DFT results

We ran PBE+D3(BJ) on a sheet of LuTlAsCl [R3m] (2 layers) and found that its cleavage energy is 0.29 J/m².
When a neutral P interstitial in GaAlPAs [R3m] (28-atom cell, from the pure elements) is calculated with LDA (remark: doubtful: it includes the strain energy of another functional's geometry), the formation energy is 2.71 eV.
We ran GGA-PBE on P substituting for O in BiRuO3 [R3c] (8.33% P) and found that its lattice constant c is 13.53 Å, its mean distance from the doped site to its 2 nearest neighbours is 2.198 Å and its change in volume per atom is 7.089 %.
We ran GFN1-xTB (tight binding) on Si9C [R3m] and found that its density of states within about 0.4 eV of the Fermi level is 0.090 states/eV per atom.
We ran GGA-PBEsol on a (100)-oriented surface of potassium tetrafluorogallate (KGaF₄) [No. 119] (3.7 Å thick) (remark: doubtful: the pseudopotential, basis or grid may have caused an error) and found that its mean distance to the nearest neighbour is 2.052 Å and its shortest distance between two atoms is 1.869 Å.
When neutral interstitial Cu in hcp copper (36-atom supercell, elemental reference states) is calculated with PET-MAD-S 1.6 (machine-learned potential), the formation energy is 3.86 eV.
We ran PET-OMat-S+D3(BJ) (machine-learned potential) on W₂MoS₅Se [No. 8] and found that its lowest optical phonon at the zone centre (negative if imaginary) is 104.5 cm⁻¹.
We ran MACE-MPA-0+D3(BJ) (machine-learned potential) on the niobium tungsten rhenium sulfide NbWReS₆ [No. 8] and found that its shear modulus (Hill average) is 30.44 GPa, its Young's modulus (Hill average) is 77.77 GPa and its Poisson's ratio (Hill average) is 0.277.
We ran HSE06@PBE on yttrium orthoniobate (YNbO₄) [No. 4] and found that its calculated widest gap near the Fermi level is 4.586 eV and its calculated gap between filled and empty levels is 4.586 eV. Measurements on YNbO4 (monoclinic fergusonite, C2/c) find a band gap of 4.55 eV (powder, UV-vis diffuse reflectance).
When In substituting for Pb in SnPbSTe [R3m] (1 in 7) is calculated with LDA, the calculated gap between filled and empty levels is 0.000 eV.
We ran r²SCAN on Ga substituting for Si (site 1 of 2) in SnSi4Ge5 [I-4m2] (1 in 12) and found that its substitution energy is 0.02 eV.
We ran LDA on an In₂AlAs₂Sb(010) slab [No. 44] (6.5 Å thick) (remark: doubtful: it includes the strain energy of another functional's geometry) and found that its surface energy is 0.71 J/m².
We ran PBE+D3(BJ) on a 2D sheet of vanadium(IV) sulfide (VS₂) [No. 164] (3L) and found that its density of states within about 0.2 eV of the Fermi level is 0.682 states/eV per atom.
When a neutral missing Se atom in rhombohedral germanium(II) selenide [No. 160] (supercell of 32 atoms) is calculated with HSE06, the calculated widest gap near the Fermi level is 0.606 eV and the calculated gap between filled and empty levels is 0.606 eV. In experiments on undoped GeSe (Pnma), the band gap is 1.0 eV (single crystal, optical absorption).
We ran LDA on zincblende cadmium(II) telluride [No. 216] and found that its volume is 33.1 Å³ per atom. In the lab, it shows a volume of 34.01 Å³/atom (diffraction).
We ran GGA-PBEsol on a neutral missing C atom (site 3 of 3) in GeSi₅C₅Sn [No. 8] (36-atom supercell, elemental reference states) and found that its formation energy is 0.19 eV.